In$_{3}$PtAu$_{2}$ [P4/mmm] by PET-OMAD-S (machine-learned potential) -> elastic modulus C$_{11}$ 114.2 GPa, elastic modulus C$_{12}$ 97.27 GPa, elastic modulus C$_{13}$ 98.29 GPa, elastic modulus C$_{33}$ 162.3 GPa, elastic modulus C$_{44}$ 17.30 GPa
In$_{3}$Ga$_{2}$AlP$_{6}$ [Pm] by GGA-PBEsol -> hole eff. mass (directional harmonic avg.) 0.212 m_e, modulus of rigidity (Hill average) 40.08 GPa, Hill-averaged Young's modulus 102.1 GPa, ν$_{VRH}$ 0.274, H$_{V}$ (empirical estimate) 6.053 GPa
Zn2In3AlO8 [R-3m] by SevenNet-l3i5+D3(BJ) (machine-learned potential) -> lowest Γ-point phonon frequency excluding acoustic modes (imaginary reported as negative) 71.42 1/cm
Cu$_{2}$CdGeSe$_{4}$ [Fmm2] by B3PW91 -> calculated VBM–CBM gap 1.2 eV [expt.: Cu2CdGeSe4 (tetragonal stannite, I-42m): band gap 1.2 eV (single crystal, 300 K, optical absorption)]
NaCrTe$_{2}$ [P$\bar{3}$m1] by GGA-PBEsol -> volume per atom 25 Å³/atom
CoAsO4 [C2/m] by r2SCAN+rVV10 -> shortest distance between cobalt and a neighbouring atom 1.898 Å
CrCo$_{5}$ [P4/mmm] by GGA-PBEsol -> crystallographic density D$_{x}$ 9.272 g/cm3, nearest-neighbor distance averaged over all atoms 2.438 Å, cell parameter a 2.440 Å, c-axis length 10.43 Å, ⟨d$_{NN}$⟩ (Co site, 12-fold coordination) 2.444 Å
pyrite-type GeN2 [Pa-3], +1% biaxial strain in the (001) plane by QSGW -> calculated VBM–CBM gap 4.4 eV
Mo$_{2}$P [I4/mcm] by GGA-PBEsol -> bulk elastic modulus 257 GPa
Y3ZrAs4 [Cmmm] by r²SCAN -> E$_{f}$ -1.7 eV/atom
TiNbRh$_{6}$Ga$_{4}$ [Cmmm] by PET-MAD-S 1.6 (machine-learned potential) -> E$_{f}$ -0.7 eV/atom
V$_{2}$O [P$\bar{3}$m1], constrained to the Ti$_{2}$O lattice by LDA+U -> electronic density of states near the Fermi level (within about 0.2 eV) 0.963 states/eV per atom, average v$_{F}$ 2.291 10⁵ m/s
Cs$_{3}$SO$_{4}$Cl [P$\bar{4}$3m] by MGGAC -> effective mass of electrons 0.54 m_e
KRuAlH6 [P312] by LDA -> calculated VBM–CBM gap 1.9 eV
BaCaMn$_{8}$As$_{4}$ [P2/m] by HSE12 -> magnetic moment per atom 2.4 Bohr magnetons per atom
YIn$_{5}$AlN$_{7}$ [R3m], ε$_{biax}$ = +1% in the (0001) plane by PET-OMAD-S (machine-learned potential) -> elastic strain energy 2.838 meV per atom, half-trace of the in-plane stress tensor (compression negative) 3.666 GPa
Ru$_{2}$FeNiAl$_{4}$ [P4mm] by HSE -> volume per atom 13 Å³/atom
HfTa$_{2}$C [Cmmm], Cmmm ordered phase, 44% dissimilar pairs by r²SCAN -> electronic density of states near the Fermi level (within about 0.4 eV) 0.465 states/eV per atom, relative energy taking the Cmmm atomic ordering with 67% unlike-species pairs as zero 141.8 meV per atom
GePb$_{8}$C$_{3}$ [P3m1], ε$_{biax}$ = -0.5% in the (0001) plane by LAK -> electronic density of states near the Fermi level (within about 0.4 eV) 0.401 states/eV per atom
Ca2Co3Cd [R-3m] by LDA (remark: without LO-TO splitting) -> maximum zone-center phonon frequency (no LO-TO splitting) 247 1/cm
Ba2Cu2Cd2Te5 [P1], P1 order with 59% unlike pairs by r²SCAN (remark: doubtful: it includes the strain energy of another functional's geometry) -> E$_{f}$ -0.9 eV/atom
bcc Ar [Im-3m] by HSE06+D3 -> calculated VBM–CBM gap 10.2 eV [expt.: Ar (Fm-3m): band gap 14.15 eV]
Ga5B2P4Sb3 [R3m] by HSE -> calculated VBM–CBM gap 0.4 eV
wurtzite AlP [P63mc], -1.5% biaxial strain in the (0001) plane by GGA-PBEsol -> cell parameter a 3.801 Å, c-axis length 6.388 Å, crystallographic density D$_{x}$ 2.408 g/cm3, nearest-neighbor distance averaged over all atoms 2.344 Å, minimum first-shell coordination distance d$_{min}$ of P 2.344 Å, distance from phosphorus to the furthest atom in its first coordination sphere 2.370 Å [expt.: unstrained AlP (cubic, F-43m): density 2.4 g/cm³ (300 K)]
ordered In$_{0.5}$Ga$_{0.5}$N [P$\bar{3}$m1], constrained to the InAlN$_{2}$ lattice by OFR2 -> hole eff. mass (directional harmonic avg.) 0.610 m_e
O1-NiO2 [P-3m1], -0.8% uniaxial strain along [1-100] by rVV10 (remark: doubtful: it relaxed to a cell whose proportions differ from the given one's by over 8%) -> effective mass of electrons 0.74 m_e
Fe$_{4}$O$_{5}$ [Cmcm] by r2SCAN+rVV10 (remark: not the ground state) -> electronic density of states near the Fermi level (within about 0.4 eV) 0.371 states/eV per atom, spin polarization around the Fermi energy -99.71 %, highest spin moment of any atom 3.906 μ_B
MgSc2GeN4 [I-42m], -0.5% uniaxial strain along [100] by HSE -> calculated direct band gap 4.372 eV, elastic strain energy 0.102 meV per atom, uniaxial tensile stress (negative in compression) -0.459 GPa
BaCu$_{2}$O$_{2}$ [I4$_{1}$/amd], under uniaxial strain of +2% in the [100] direction, other dimensions fixed by r²SCAN -> nearest-neighbor distance averaged over all atoms 1.994 Å, minimum first-shell coordination distance d$_{min}$ of Ba 2.623 Å, distance from barium to the furthest atom in its first coordination sphere 2.922 Å
Sc$_{8}$AlInBi$_{2}$N$_{4}$ [Imm2], (001)-plane biaxial strain: +3%, cell clamped out of plane by r²SCAN -> electronic density of states near the Fermi level (within about 0.4 eV) 0.485 states/eV per atom, elastic strain energy 22.31 meV per atom, half-trace of the in-plane stress tensor (compression negative) 6.471 GPa
Ca2Pd3AgIn4 [P-4m2] by MACE-MPA-0 (machine-learned potential) -> lowest Γ-point phonon frequency excluding acoustic modes (imaginary reported as negative) 32.70 1/cm
B$_{5}$P$_{2}$AsSb$_{2}$ [P1], P1 ordered phase, 56% dissimilar pairs by GGA-PBEsol -> volume per atom 14 Å³/atom